Calculated properties

* Al4AsP3 (Cm), (0 1 0) slab, slab thickness = 3.9 Å: HSE06@PBE theoretical band gap 3.02 eV
* MoNi, (101) film, around 11 Å thick, {111} surface in the parent cubic setting, substitutional Pt on the outermost Ni sites: DFT (PBEsol) theoretical band gap 0.00 eV
* Cd2Cl6Mg (P-31m), sheet, 3 ML: PBE+D3(BJ) theoretical band gap 3.87 eV
* BrIn, sheet: DFT (PBE) theoretical band gap 2.46 eV
* MoS6W2 (Cm), sheet, 1 ML: PBE+D3(BJ) theoretical band gap 1.82 eV
* TiSeTe (P3m1), sheet, 3 layers: r²SCAN+rVV10 theoretical band gap 0.00 eV
* MgO3Zn2 (Imm2), (0 1 0) slab, slab thickness = 14.5 Å: HSE06@PBE theoretical band gap 3.35 eV; vs observed: MgO3Zn2 (alloy, P63mc): band gap 3.99 eV (film, optical transmission)
* H2LiNa (P4/mmm): HSE06 hybrid DFT theoretical band gap 4.76 eV
* PtSi2Ti (Pmn21), (0 1 0) slab, slab thickness = 10.9 Å: DFT (PBEsol) theoretical band gap 0.00 eV
* CdMgO2 (P4/mmm): HSE06@PBE theoretical band gap 1.74 eV
* K2Li2HfTiN4 (I-42m): GW (G0W0@PBEsol) theoretical band gap 2.76 eV
* As3Sn4 (R-3m): r2SCAN meta-GGA theoretical band gap 0.00 eV; vs observed: band gap 0 eV (laitakarite type, a metal, no gap)
* MoSSe (P-3m1), sheet, 3 layers: PBE+D3(BJ) theoretical band gap 0.72 eV; vs observed: MoSSe (P3m1): optical gap 1.68 eV (film, 1 layer, photoluminescence)
* SrCaBr4 (R-3m), (11-20) surface, 7.8 Å film: HSE06@PBE theoretical band gap 4.55 eV
* BiScSTe2 (R3m), sheet, 2 layers: PBE+D3(BJ) theoretical band gap 0.00 eV
* alpha-CaF2: DFT (PBE) theoretical band gap 7.10 eV; vs observed: band gap 12.0 eV (approximate value)
* CGe3 (P3m1): PBE+D3 theoretical band gap 0.00 eV
* InN3Sc2 (Immm), (0 1 0) slab, slab thickness = 6.9 Å: HSE06 hybrid DFT theoretical band gap 2.33 eV
* PbPd2Y2 (P4/mbm), (1 0 0) slab, slab thickness = 11.6 Å: rev-vdW-DF2 theoretical band gap 0.00 eV
* S2W, sheet: HSEsol theoretical band gap 2.30 eV
* CoMn2Ni (P4/mmm), (1 1 0) slab, slab thickness = 8.1 Å: PW91 theoretical band gap 0.00 eV
* HfO4Si (P21/m): DFT (PBEsol) theoretical band gap 4.62 eV; vs observed: HfO4Si (amorphous): band gap 6.0 eV
* AgCuI2 (P21/m), sheet, 2 ML: HSEsol theoretical band gap 2.60 eV
* BeZnO2 (I-42d): RPBE+D3 theoretical band gap 2.71 eV